r²SCAN+U predicts that CmVO3 (Pnma) has a volume of 11.8 Å^3/atom.

r²SCAN gives Nb6NiGa2 (P-62m) a volume of 16.8 Å^3/atom.

r²SCAN+U gives KCu(CO3)F (Pmc21) a volume of 12.8 Å^3/atom. In the lab, it shows a volume of 12.87 Å³/atom (diffraction).

r²SCAN+rVV10 gives K2Mn3Te4 (Ibam) a volume of 31.4 Å^3/atom.

r²SCAN gives Ca2Co2RhIr2B4 (Fmmm) a volume of 13.1 Å^3/atom.

r²SCAN predicts that SrRu2Sb2 (I4/mmm) has a volume of 22.7 Å^3/atom.

r²SCAN predicts that Co3Ru (I4/mmm) has a volume of 11.9 Å^3/atom.

r²SCAN+rVV10 predicts that K5AtCl4 (R-3m) has a volume of 33.1 Å^3/atom.

r²SCAN+rVV10 predicts that ordered In0.5Ga2.5As2 (R3m) has a volume of 23.6 Å^3/atom.

r²SCAN gives Sr2Cu5Al5 (Amm2) a volume of 18.3 Å^3/atom.

r²SCAN+rVV10 predicts that K6MgTe4 (P63mc) has a volume of 39.4 Å^3/atom.

r²SCAN+rVV10 gives Tl2CuRhBr6 (Fm-3m) a volume of 26.2 Å^3/atom.

r²SCAN predicts that Cs2TcF7 (C2/c) has a volume of 18.4 Å^3/atom.

r²SCAN gives Pd2PtAl (I4/mcm) a volume of 14.6 Å^3/atom.

r²SCAN predicts that ScHfNi4 (F-43m) has a volume of 13.4 Å^3/atom.

r²SCAN+U predicts that 12R-Ba4CeMn3O12 has a volume of 14.0 Å^3/atom. In the lab, it shows a volume of 13.88 Å³/atom (diffraction).

r²SCAN+rVV10 gives C14H28CdN2O12S2 (P-1) a volume of 9.3 Å^3/atom.

r²SCAN predicts that La4Ge2N (P21/m) has a volume of 29.2 Å^3/atom.

r²SCAN predicts that MgTiIr4Zn2 (P4/mmm) has a volume of 14.1 Å^3/atom.

r²SCAN gives Ti2Rh5Ge (Pbam) a volume of 14.0 Å^3/atom.

r²SCAN predicts that Pb2P2S6 (lead thiohypodiphosphate) (P21/c) has a volume of 23.9 Å^3/atom.

r²SCAN predicts that La2Pd3PtIn2 (P3m1) has a volume of 22.1 Å^3/atom.

r²SCAN predicts that ScPd5Pt6 (Immm) has a volume of 15.3 Å^3/atom.

r²SCAN+rVV10 gives Tl2PdI2Br4 (C2/m) a volume of 31.1 Å^3/atom.

r²SCAN gives LaMg11Pd (C2/m) a volume of 22.8 Å^3/atom.

r²SCAN gives La11In6Ge4 (I4/mmm) a volume of 30.3 Å^3/atom. Measurements on La11In6Ge4 (I4/mmm) find a volume of 29.20 Å³/atom (diffraction).

r²SCAN+rVV10 predicts that K2AcBiS4 (P2/m) has a volume of 28.7 Å^3/atom.

r²SCAN predicts that YNiIrSi2 (I-4m2) has a volume of 15.7 Å^3/atom.

r²SCAN+rVV10 gives La4BiSbN (Cmcm) a volume of 29.7 Å^3/atom.

r²SCAN predicts that ZrCoBN (P4/nmm) has a volume of 10.1 Å^3/atom.

r²SCAN+U+rVV10 predicts that KCoMnCl5 (C2/c) has a volume of 25.4 Å^3/atom.

r²SCAN+rVV10 predicts that Cs6MoP4 (P63mc) has a volume of 38.7 Å^3/atom.